Calculated properties

| Formula | Symmetry | Case | Method | Calculated energy gap [eV] | measured |
|---|---|---|---|---|---|
| ordered Ir₃Sn₀.₅Ge₀.₅ | P4₂/mcm, tetragonal | - | DFT-PBEsol | 0.00 | - |
| fluorite-type LaH2 | Fm-3m | - | DFT-PBEsol | 0.00 | band gap 0 eV (metallic, no gap) |
| BaHfNb₂O₈ | P-3m1, trigonal | - | DFT-PBEsol | 4.27 | - |
| K₃TaSeTe₃ | Cmc2₁, orthorhombic | Cm-type order, 39% pairs of dissimilar atoms | PBE0 | 2.80 | - |
| MgScIr4 | F-43m | - | optB88-vdW | 0.00 | - |
| Sn₂ZrPbO₆ | P4mm, tetragonal | - | DFT-HSE06 | 2.74 | - |
| SrCu₂O₂ | I4₁/amd, tetragonal | keeping the BaCu₂O₂ lattice | mBJ | 1.98 | unstrained SrCu2O2 (tetragonal, I41/amd): band gap 3.3 eV (direct) |
| PdNiAuIn | Pmmm, orthorhombic | - | DFT-PBEsol | 0.00 | - |
| MnGe4S5 | I4 | spins ferromagnetic | DFT-PBEsol | 0.20 | - |
| ZrAgAl | P-62m, hexagonal | - | LDA+SOC | 0.00 | - |
| Pb₂Sn₆Se₇S | Cm, monoclinic | - | rev-vdW-DF2 | 0.50 | - |
| Cd₂Zn₃S₂Se₃ | Imm2, orthorhombic | - | AM05 | 0.99 | - |
| Y₂LuHf₃Ir₆ | Immm, orthorhombic | - | optB88-vdW | 0.00 | - |
| NiCu₆In | P-6m2, hexagonal | - | DFT-r2SCAN | 0.00 | - |
| Mg4BC | P-3m1 | P-3m1 order with 0% unlike pairs | DFT-HSE06 | 0.00 | - |
| Ag₂HgGeS₂Se₂ | Fmm2, orthorhombic | - | evGW0@r²SCAN | 0.66 | - |
| IrIn₂ | Fddd, orthorhombic | - | optB88-vdW | 0.00 | - |
| KRb₃Li₄Te₄ | I4mm, tetragonal | -0.5% equibiaxial strain in (001) | WC | 2.35 | - |
| Mn2S3 | R-3c | at 3 GPa | DFT (LDA) | 0.00 | - |
| SrGdF₅ | P4/mmm, tetragonal | - | PBEsol+SOC | 3.56 | - |
| Ti2SiGe | Pmmm | +3% shear strain between [001] and [100] | vdW-DF-cx | 0.00 | - |
| RbSbV₂O₆ | I-42m, tetragonal | - | LAK | 0.00 | - |
| Cu3AsSe4 | Fmm2 | - | DFT-HSE06 | 0.00 | Cu3AsSe4 (I-42m): band gap 0.88 eV (298 K) |
| ordered InP₀.₅As₀.₅ | P-3m1, trigonal | - | TPSS | 0.00 | - |
| C₂₄H₁₆F₄I₂N₂ | P-1, triclinic | [010] axis strained uniaxially by +2.4% | HSE06+D3(BJ) | 4.15 | - |
| MnNi₇ | Fm-3m, cubic | external pressure of 4 GPa | OFR2 | 0.00 | - |
| Ru₃CoAgAl₄ | Fmm2, orthorhombic | +2.4% equibiaxial strain in (001) | DFT-HSE06 | 0.00 | - |
| K₄Na₂SbBi | P-6m2, hexagonal | - | evGW0@r²SCAN | 0.90 | - |
| Si₅S₆ | C2/m, monoclinic | - | DFT-PBEsol | 0.00 | - |
| Co₂CuAl | P4/mmm, tetragonal | - | PBEsol+SOC | 0.00 | - |
| C₂₈H₁₂F₄N₄O₂S₂ | P-1, triclinic | external pressure of 4 GPa | r²SCAN+D3(BJ) | 0.37 | - |
| ZrTeSe | P1, triclinic | P1-type order, 54% pairs of dissimilar atoms | DFT-r2SCAN | 0.00 | - |